First-principles data

Compound & Symmetry & System & experiment & Functional & Result \\
\hline
zirconium copper silicide ZrCuSi2 & P4/nmm, tetragonal & compare: mixture & - & LDA & DFT-LDA atomic volume 14.80 Å³ per atom; E_f (LDA) -0.615 eV atom⁻¹ \\
zirconium titanium silicide ZrTi2Si6 & Cmcm, orthorhombic & compare: mixture & - & LDA & DFT-LDA atomic volume 14.43 Å³ per atom; E_f (LDA) -0.684 eV atom⁻¹ \\
cubic potassium hexahydridosilicate & Fm-3m, cubic & compare: mixture & - & LDA & DFT-LDA atomic volume 11.62 Å³ per atom; E_f (LDA) -0.314 eV atom⁻¹ \\
palladium triphosphide & Im-3, cubic & compare: mixture & - & LDA & DFT-LDA atomic volume 16.36 Å³ per atom; E_f (LDA) -0.370 eV atom⁻¹ \\
strontium metaphosphate & C2, monoclinic & compare: structure & SrP2O6 (phase not stated): formation enthalpy = -587.5 kcal/mol (derived from vapour pressure data, Knudsen effusion); SrP2O6 (P21/c): volume = 13.76 Å³/atom (diffraction) & LDA & DFT-LDA atomic volume 13.46 Å³ per atom; E_f (LDA) -2.811 eV atom⁻¹ \\
rubidium tetrafluoroborate & Pnma, orthorhombic & compare: elements & volume = 15.61 Å³/atom (diffraction), formation enthalpy = -1880 kJ/mol & LDA & DFT-LDA atomic volume 13.70 Å³ per atom; E_f (LDA) -3.242 eV atom⁻¹ \\
copper(III) fluoride & R-3c, rhombohedral & compare: mixture & - & LDA & DFT-LDA atomic volume 10.77 Å³ per atom; E_f (LDA) -1.529 eV atom⁻¹; maximum atomic moment m_max within the LDA 0.69 Bohr magnetons \\
lithium nickel gallium germanide Li4Ni3GaGe2 & R3m, rhombohedral & compare: mixture & - & LDA & DFT-LDA atomic volume 11.49 Å³ per atom; E_f (LDA) -0.439 eV atom⁻¹ \\
Li-Pt compound LiPt & P-6m2, hexagonal & compare: elements & volume = 13.62 Å³/atom (diffraction) & LDA & DFT-LDA atomic volume 13.05 Å³ per atom; E_f (LDA) -0.619 eV atom⁻¹ \\
AcPtAl & P4/nmm & compare: elements & - & LDA & DFT-LDA atomic volume 22.29 Å³ per atom; E_f (LDA) -0.959 eV atom⁻¹ \\
Li-Ag-Bi compound Li2AgBi & F-43m, cubic & compare: mixture & volume = 19.10 Å³/atom (diffraction) & LDA & DFT-LDA atomic volume 18.20 Å³ per atom; E_f (LDA) -0.404 eV atom⁻¹ \\
NaBaFe2O6 & P4/mmm & compare: mixture & - & LDA & DFT-LDA atomic volume 10.46 Å³ per atom; E_f (LDA) -1.825 eV atom⁻¹; maximum atomic moment m_max within the LDA 2.25 Bohr magnetons \\
hafnium nickel germanide HfNiGe & Pnma, orthorhombic & compare: structure & - & LDA & DFT-LDA atomic volume 14.48 Å³ per atom; E_f (LDA) -0.822 eV atom⁻¹ \\
VWC2 & P63/mmc & compare: mixture & - & LDA & DFT-LDA atomic volume 9.43 Å³ per atom; E_f (LDA) -0.400 eV atom⁻¹ \\
tungsten nickel phosphide WNiP & P-62m, hexagonal & compare: mixture & - & LDA & DFT-LDA atomic volume 11.82 Å³ per atom; E_f (LDA) -0.484 eV atom⁻¹ \\